In the lab, CuCl (F-43m) shows a highest zone-centre phonon of 166 cm⁻¹ (4.2 K, inelastic neutron scattering). wurtzite copper monochloride was studied in PBE+D3 (remark: without LO-TO splitting), where its ω_max(Γ) equals 267 cm^-1.
Au1 Na1 Se1 (#129) was studied in PET-OMat-S (machine-learned potential) (remark: without LO-TO splitting), where its ω_max(Γ) equals 158 cm^-1.
Within DFT-LDA, an ultrathin sheet of As1 F1 Pt1 (+0.75% in-plane uniaxial strain perpendicular to the shortest lattice vector) (remark: without LO-TO splitting) is found to have an ω_max(Γ) of 348 cm^-1.
rock-salt TaC (Fm-3m) (at 2.5 GPa) was studied in DFT (PBE) (remark: without LO-TO splitting), where its ω_max(Γ) equals 548 cm^-1.
Within r2SCAN meta-GGA, Hg2 Th1 (#194) (remark: without LO-TO splitting) is found to have an ω_max(Γ) of 131 cm^-1.
ordered Sn0.5Ge0.5Te (#123) (biaxially strained by +2% in the (100) plane) was studied in DFT (PBEsol) (remark: without LO-TO splitting), where its ω_max(Γ) equals 96 cm^-1.
Within DFT (PBE), wurtzite aluminum monophosphide (remark: without LO-TO splitting) is found to have an ω_max(Γ) of 425 cm^-1.
ordered Sc0.25Ga0.25Al0.5N (#99) (uniaxial strain ∥ [100]: -3%, transverse dimensions constant) was studied in DFT (PBE) (remark: without LO-TO splitting), where its ω_max(Γ) equals 740 cm^-1.
Within PBE+D3(BJ), SnSSe (I212121) (remark: without LO-TO splitting) is found to have an ω_max(Γ) of 324 cm^-1.
Sn2SSe (Pmn21) (at 1.5 GPa) was studied in rVV10 (remark: without LO-TO splitting), where its ω_max(Γ) equals 242 cm^-1.
As measured, CdSe (F-43m) has a zone-centre TO phonon of 169 cm⁻¹ (zincblende, 300 K). Within RPBE, zinc-blende cadmium(II) selenide (#216) (remark: without LO-TO splitting) is found to have an ω_max(Γ) of 153 cm^-1.
Within PET-OMat-S (machine-learned potential), Zn3B2Ge3C2 (P-6m2) (remark: without LO-TO splitting) is found to have an ω_max(Γ) of 624 cm^-1.
Fe2 K1 S6 (#227) was studied in MACE-MPA-0 (machine-learned potential) (remark: not the ground state; without LO-TO splitting), where its ω_max(Γ) equals 359 cm^-1.
An ultrathin sheet of Bi1 Sb1 Se2 Te1 (strained +3% along both in-plane axes) was studied in DFT (PBE) (remark: without LO-TO splitting), where its ω_max(Γ) equals 165 cm^-1.
A sheet of SnSe2 (+2% biaxial strain in its plane) was studied in DFT (PBE) (remark: without LO-TO splitting), where its ω_max(Γ) equals 240 cm^-1.
ZrCoAs (F-43m) was studied in DFT-LDA (remark: without LO-TO splitting), where its ω_max(Γ) equals 264 cm^-1.
CdI2-type manganous iodide (at 2 GPa) was studied in DFT-LDA (remark: not the ground state; without LO-TO splitting), where its ω_max(Γ) equals 201 cm^-1.
C1 Cr1 Nb1 Si1 (#25) was studied in MACE-MPA-0 (machine-learned potential) (remark: without LO-TO splitting), where its ω_max(Γ) equals 359 cm^-1.
niobium hemicarbide (Nb2C) (#166) was studied in PET-OMat-S (machine-learned potential) (remark: without LO-TO splitting), where its ω_max(Γ) equals 627 cm^-1.
As measured, unstrained Si3N4 (beta, P63/m) has a highest zone-centre phonon of 1045 cm⁻¹ (ceramic, 300 K, micro-Raman). Within PET-OMAD-S+D3(BJ) (machine-learned potential), β-Si3N4 (P63/m) (+0.75% uniaxial strain along [0001]) (remark: without LO-TO splitting) is found to have an ω_max(Γ) of 1035 cm^-1.
Cu2 Ge1 Pb1 S4 (#82) (under biaxial strain of +2.4% in the (001) plane, other dimensions fixed) was studied in PET-MAD-S 1.6 (machine-learned potential) (remark: without LO-TO splitting), where its ω_max(Γ) equals 312 cm^-1.
Experimentally, Si0.5Ge0.5 (diamond-type random alloy, Fd-3m) has a highest zone-centre phonon of 490 cm⁻¹ (film, 300 K, Raman scattering). Within PET-MAD-S 1.6 (machine-learned potential), ordered Si0.5Ge0.5 (#51) (remark: without LO-TO splitting) is found to have an ω_max(Γ) of 481 cm^-1.
Within MACE-MPA-0 (machine-learned potential), SnPbZr2O6 (Pmm2) (remark: without LO-TO splitting) is found to have an ω_max(Γ) of 664 cm^-1.
Within DFT (PBE), ordered Cd0.8Zn0.2S (#44) (remark: without LO-TO splitting) is found to have an ω_max(Γ) of 293 cm^-1.